Calculated properties

Formula & Space group & Functional & Remark & Computed bandgap energy [eV] & lab value \\
\hline
EuAl2S4 & Cccm & HSE06 & - & 3.21 & - \\
Ca2BN2Cl & R-3m & HSE06 & - & 4.25 & Ca2BN2Cl (Pnma): band gap 3.99 eV (powder, diffuse reflectance) \\
Sr2Pt4BiAs3 & P-4m2 & r2SCAN & - & 0.00 & - \\
RbMnP2Se7 & P1 & r2SCAN+rVV10 & - & 0.00 & - \\
orthorhombic rubidium potassium gold arsenide (RbKAuAs) & Ama2 & HSE06 & - & 1.60 & - \\
monoclinic C$_{9}$H$_{16}$N$_{2}$O$_{6}$ & Cc & HSE06 & - & 6.54 & - \\
rhombohedral cerium thorium nitride (Ce$_{5}$Th$_{3}$N$_{8}$) & R$\bar{3}$m & r2SCAN & - & 0.00 & - \\
rhombohedral Na$_{2}$Sn(OH)$_{6}$ & R$\bar{3}$ & HSE06 & - & 5.45 & - \\
tetragonal palladium gallium antimonide (PdGaSb) & P4$_{2}$/mmc & HSE06 & - & 0.00 & - \\
monoclinic Mg-Ga-Al compound Mg$_{2}$Ga$_{2}$Al$_{3}$ & C2/m & r2SCAN & - & 0.00 & - \\
monoclinic cobalt rhodium arsenide (CoRhAs$_{6}$) & C2/m & HSE06 & - & 0.21 & - \\
monoclinic Pr(SO$_{4}$)(OH) & P2$_{1}$/c & HSE06 & 4f levels left out & 7.33 & - \\